First-principles data

Within MACE-MPA-0 (machine-learned potential), rhombohedral Sb (space group R-3m) is found to have an elastic modulus C44 of 15.13 GPa. Experiment gives it a C44 of 39.3 GPa (single crystal, 295 K).
rock-salt HfN (space group Fm-3m) was studied in PBEsol, where its length of lattice vector a equals 4.497 angstrom, its calculated density equals 14.06 g/cm³, its average nearest-neighbor distance ⟨dNN⟩ equals 2.248 angstrom, its d_min(Hf–first shell) equals 2.248 angstrom and its distance from hafnium to the furthest atom in its first coordination sphere equals 2.248 angstrom. When it is measured, a = 4.525 Å and the density is 13.9 g/cm³ (cubic).
Within PBEsol, tetragonal AsGa2AlN4 (space group P-4m2, #115) (at p = 3 GPa) is found to have an atomic volume of 12 Å3/atom.
Within HSE03, monoclinic BaGa2As2 (space group P2_1/c, #14) (at p = 1.5 GPa) is found to have a theoretical VBM–CBM gap of 1.6 eV.